Simulation summary

Ga16As15I (P3m1) by r2SCANh -> calculated band gap 0.7 eV
monoclinic magnesium diarsenate (Mg2As2O7) (C2/c) by an optimally tuned hybrid (PBE-based, with a spin-orbit correction) -> calculated band gap indirectness (E_dir − E_g) from the optimally tuned hybrid 0.00 eV
rhombohedral ScB3C3 (R-3c) by DFT (r2SCAN) -> formation energy from the elements -0.3 eV/atom
kesterite-type copper zinc silicon selenide by hybrid DFT (HSE06) -> calculated smallest direct band-gap energy E_g,dir 1.93 eV, calculated E_g^SOC 1.86 eV; vs experimental value: Cu2ZnSiSe4 (Pmn21): band gap 2.35 eV (roughly, a direct gap, at room temperature, by electrolyte electroreflectance, on a single crystal); Cu2ZnSiSe4 (wurtz-stannite, Pmn21): smallest direct gap 2.35 eV (300 K)
rhombohedral Hf4ZnPb2C2 (R3m), (0001)-oriented surface by DFT (r2SCAN) -> surface energy per unit area 0.1 J/m²
monoclinic Hg(HF)(OH)F (P2_1) by r2SCAN+rVV10 -> mass density 6.32 g/cm3, energy above the convex hull of competing phases 33 meV per atom, cohesive energy 3.01 eV/atom
cubic LaYCu6Ga4Rh4O24 (P23) by DFT (r2SCAN) -> net spin moment 0.0 μB/atom
Ru2AlGeSi (P4/mmm) by DFT (r2SCAN) -> net spin moment 0.0 μB/atom
Ta3VAsP3 (Pmm2) by DFT-PBEsol -> calculated band gap 0.0 eV
ZnP3Cl2 (P2) by hybrid DFT (HSE06) -> calculated band gap 2.6 eV
monoclinic SiPSe (P2_1/c) by r2SCAN+rVV10 -> bulk modulus K 30 GPa
rhombohedral Ca2Mg2As2Se (R-3m) by hybrid DFT (HSE06) -> calculated smallest direct band-gap energy E_g,dir 2.91 eV, calculated E_g^SOC 2.06 eV